Simulation summary

HISS predicts that MnGa$_4$ in Im$\bar{3}$m, cubic ([110], [001] shear strain component = +3%) (remark: not the ground state; doubtful) has a total energy per atom referenced to zero strain of 2.084 meV per atom and a shear stress component of 1.157 GPa.

DFT-HSE06 predicts that Ge$_3$Bi$_2$Te$_6$ in R$\bar{3}$m, rhombohedral ([1$\bar{1}$00], [0001] shear strain component = +5.4%) has a calculated band gap E$_g$ of 0.88 eV. In experiments on unstrained Ge3Bi2Te6 (R-3m), the band gap is 0.24 eV (0 K, intrinsic conductivity against temperature).